Benchmark for U4Ni11Ga20 (C2/m)

### Volume
| source | value | notes |
|---|---|---|
| r²SCAN | 15.15 Å³/atom | calculated |
| expt. | 15.38 Å³/atom | diffraction |

### Density
| source | value | notes |
|---|---|---|
| r²SCAN | 9.37 g/cm³ | calculated |
| expt. | 9.26 g/cm³ | monoclinic, variant of Ho4Ga21Ni10 type, single crystal, X-ray density |